Computed values

L11 PtCu, +3% isotropic strain within the (0001) plane / GGA-PBE / calculated band gap: 0.0 eV
B2 ZrRu in Pm-3m, -1.5% biaxial strain in the (001) plane / GGA-PBEsol (remark: without LO-TO splitting) / maximum zone-center phonon frequency (no LO-TO splitting): 198 cm^-1
tetragonal HfTaC2 in P4/nmm, No. 129, (2+2) SL / GGA-PBEsol / θ_D from elastic constants: 583.3 K
B2 TiRu / GGA-PBE / near-Fermi-level density of states (DOS, window half-width ≈ 0.2 eV): 0.258 states/eV per atom / mean magnitude of the group velocity on the Fermi surface: 7.033 10⁵ m/s
antifluorite Li2S in Fm-3m, at 3 GPa / GGA-PBEsol / volume: 14 Å³ per atom; vs lab value: Li2S (Fm-3m) at ambient pressure: volume 15.62 Å³/atom (diffraction)
tetragonal GaAl2P2Sb in I-4m2, No. 119, in the unit cell of GaAl2P2As / GGA-PBEsol / electron effective mass: 0.31 m₀
NbZrN2 in P-6m2 / GGA-PBEsol / electron-phonon resistivity at 300 K: 24 micro-ohm cm
rutile SnO2 in P42/mnm, at 12 GPa / GGA-PBEsol / electron effective mass: 0.21 m₀; vs lab value: SnO2 (P42/mnm) at ambient pressure: electron mass 0.3 m_e (density-of-states)